Calculated properties

Y2Ni2Ge(100) surface in Immm, 8.2 Å film
functional: r²SCAN
average distance from each atom to its closest neighbor: 2.559 angstrom
z_max − z_min of the slab's atomic positions: 6.238 angstrom
minimum distance between any two atoms: 2.334 angstrom

InN in F-43m
functional: PET-MAD-S 1.6 (machine-learned potential)
cell volume per atom: 15.6 Å^3/atom
experimental value: InN (P63mc): volume = 15.39 Å³/atom (diffraction)

ordered Ge0.5Si0.5O2(001) surface in P21/c, 7.0 Å film
functional: PBE+D3
computed E_gap: 2.90 eV

tin diselenide (SnSe2), Bi-for-Sn substitution in a sheet, 8.33% Bi
functional: r²SCAN
work function: 6.20 eV

BaFe2S3 in Cmcm, (110) surface, 6.6 Å film
functional: GGA-PBEsol
remark: doubtful
electronic density of states near the Fermi level (within about 0.2 eV): 0.761 states/eV per atom

MgPb2Br6 in P-31m
functional: PET-MAD-S 1.6+D3(BJ) (machine-learned potential)
G_H: 13.16 GPa
Young's modulus E in the Hill approximation: 34.86 GPa
C11: 47.31 GPa
C12: 24.16 GPa
C13: 27.68 GPa
C33: 44.66 GPa

Ge5Si(100) surface in I-4m2, 4.0 Å film, hydrogen-capped
functional: GGA-PBE
electron affinity: 3.13 eV

ordered Mg0.25Zn0.75S in P-43m
functional: r²SCAN
formation enthalpy: -1.14 eV per atom

ordered RbBr0.5I0.5(110) surface in P4/mmm, 17.7 Å film
functional: PBE+D4
E_vac − E_VBM: 5.70 eV

anatase-type tin dioxide in I41/amd
functional: r²SCAN
computed largest E_g near the Fermi energy: 2.299 eV
computed electronic gap between occupied and empty levels: 2.299 eV
experimental value: SnO2 (P42/mnm): band gap = 3.5 eV (approximate)

Li2HfWO6 in R3, Sc-for-Hf substitution, 1 in 4
functional: PW91
remark: doubtful
total spin moment m_s of the cell: 1 Bohr magnetons

zinc blende Si0.5Ge0.5, B-for-Si substitution, 1 in 16
functional: GGA-PBEsol
a-axis length: 5.506 angstrom
mean dopant-site bond length (CN = 4): 2.122 angstrom
relative change in mean atomic volume: -2.705 %